Computed values

With DFT-r2SCAN, we obtain for a (100)-oriented AlLi₂Pd surface (space group P4₂/mmc) a surface energy σ of 0.97 J/m^2.
Calculations on cubic perovskite BaNbO3 (space group Pm-3m) with DFT-r2SCAN yield a rigidity modulus of 99 GPa and a tensile modulus of 253 GPa.
With DFT-r2SCAN, we obtain for Ca₆F₄₂SnTe₇ (space group R3) a volume per atom of 18.3 Å3/atom.
Calculations on a (21̄0)-oriented Ba₇Bi₂Te₄ surface (space group P1) with r²SCAN+rVV10 yield a surface energy σ of 0.52 J/m^2.
Calculations on AlAs₄GaIn₂ (space group R3m) with DD-r²SCANH with spin-orbit coupling yield a calculated band-gap energy of 0.72 eV.
Calculations on MnB (space group Cmcm) with DFT-PBEsol yield a total magnetic moment per atom of 0.81 μ_B/atom. In the lab, it shows a saturation moment per atom of 0.77 μB (10 K, vibrating-sample magnetometry).
Calculations on K₉Ni₅O₁₉Sn₅ (space group P1) with r²SCAN+U yield a maximum local moment m_max of 1.71 Bohr magnetons, a magnetization of 0.00 T and an energy of the lowest non-ferromagnetic order relative to the ferromagnetic state of -1 meV per magnetic atom.
With DFT-r2SCAN, we obtain for B₄KO₁₀Tl₃Zn₂ (space group P1) a calculated density of 5.07 g/cm³, a formation energy ΔEcp relative to the most competing phases of 42 meV atom⁻¹ and a cohesive energy per atom of 5.13 eV/atom.
Calculations on Pt4Zn11Al (space group P-42m) with DFT-r2SCAN yield an incompressibility of 151 GPa.
Calculations on As₂Be₂Ra (space group I4/mmm) with r²SCANh yield a calculated band-gap energy of 1.04 eV.
Calculations on CuIr₂KO₆ (space group P3̄1m) with DFT-r2SCAN yield an average surface energy of the equilibrium crystal shape of 0.55 J/m^2, a flatness of the equilibrium crystal shape of 2.5, an elongation of the equilibrium morphology of 1 and a nanoparticle formation energy (size 5 nm) of -0.880 eV/atom.
With DFT-r2SCAN, we obtain for Hf₂N₄Zr (space group Cmcm) a calculated density of 9.99 g/cm³ and a cohesive energy per atom of 7.22 eV/atom.
Calculations on Al₄₄MgNdSi₁₄ (space group P4/m) with DFT-r2SCAN yield a calculated density of 3.05 g/cm³, a formation energy ΔEcp relative to the most competing phases of 182 meV atom⁻¹ and a density of states at the Fermi energy of 0.38 per eV per atom.
Calculations on a (001)-oriented Al₅Re₃Sm₄ surface (space group P2₁/m) with DFT-r2SCAN yield a surface energy σ of 1.55 J/m^2.
With DFT-r2SCAN, we obtain for CaNO₃SiY (space group Pnma) a formation energy of -2.89 eV/atom.
Calculations on SrLaZnSbO6 (space group P-1) with DFT-r2SCAN yield a formation energy of -2.56 eV/atom.
Calculations on Ca2Cd2ZrSi3O12 (space group I41/acd) with DFT-HSE06 yield a calculated band-gap energy of 4.20 eV.
With DFT-r2SCAN, we obtain for As₄ClCs₃O₁₂Ta₂ (space group R3̄) a calculated density of 4.66 g/cm³ and a cohesive energy per atom of 5.00 eV/atom.
Calculations on PoRb₃Sc₃Se₅ (space group Cm) with DFT-r2SCAN yield a calculated density of 4.73 g/cm³, a formation energy ΔEcp relative to the most competing phases of 19 meV atom⁻¹ and a cohesive energy per atom of 4.15 eV/atom.
Calculations on Li7TlGa8Te16 (space group P-4) with DFT-r2SCAN yield a volume per atom of 31.4 Å3/atom.
With DFT-r2SCAN, we obtain for B₈Mo₂Pb₂Sc₃ (space group P6̄m2) a calculated density of 7.41 g/cm³, a cohesive energy per atom of 5.80 eV/atom and a density of states at the Fermi energy of 0.357 per eV per atom.
With DFT-r2SCAN, we obtain for CaNi₄Sn₂ (space group I4/mcm) a volume per atom of 16.3 Å3/atom.
With DFT-r2SCAN, we obtain for BaPdPt2 (space group Cm) a total magnetic moment per atom of 0.00 μ_B/atom.
With r²SCAN+rVV10, we obtain for BaLaOSSnY (space group P4/nmm) a rigidity modulus of 36 GPa and a tensile modulus of 92 GPa.